compound	symmetry	theory	remark	volume [Å³ per atom]	lab value
MgZn₃In₄As₄Se₄	#160	SOGGA	-	25.7	-
chalcopyrite CdSiAs₂	#122	LDA	-	23.0	-
Zr₄Ru₃PtGe₄	#6	PET-OMat-S (machine-learned potential)	-	17.1	-
Cs3PS3	R3m	SevenNet-0 (machine-learned potential)	-	38.0	-
millerite (NiS)	-	PBEsol	-	13.2	volume 13.96 Å³/atom (diffraction)
Nb₃W₂	#12	MACE-MPA-0 (machine-learned potential)	-	17.3	-
CrNi5	P4/mmm	MEAM (force field)	-	11.1	-
Na₂PtTe₂	#36	PBEsol	-	26.8	-
BaAu	#62	MACE-MPA-0 (machine-learned potential)	-	34.6	volume 32.83 Å³/atom (diffraction)
TaPtTe₅	#63	r2SCAN+D3(BJ)	-	28.0	-
IrPd	Fddd	LDA	-	13.8	-
V4Ru8Ga3Si	Pmmm	MACE-MPA-0 (machine-learned potential)	-	13.5	-
Pb₄CdTeSSe₃	#6	PBEsol	-	27.6	-
PtNiCu₃	#44	EAM (force field)	-	11.7	-
Sc2Sb2SeS5	Pm	LDA	-	22.2	-
RuRh₂	#164	r²SCAN	-	13.7	-
Zr2CoGe	P21/m	r²SCAN	-	17.8	-
MoPt3	Pmmm	EAM (force field)	-	15.2	-
Rb3KThSe4	P1	SevenNet-0 (machine-learned potential)	-	40.3	-
α-Zn₃BPO₇	-	SevenNet-l3i5 (machine-learned potential)	-	11.5	volume 10.90 Å³/atom (diffraction)
La₂CoRh₃Pt₆	#12	r²SCAN	not the ground state	18.0	-
AuInTe₂	#121	MACE-MPA-0+D3(BJ) (machine-learned potential)	-	33.1	-
CoRuCu₁₀	#8	HSE06	-	12.2	-
TiNb₂Si₃Ge₃	#5	PET-OMat-S (machine-learned potential)	-	15.5	-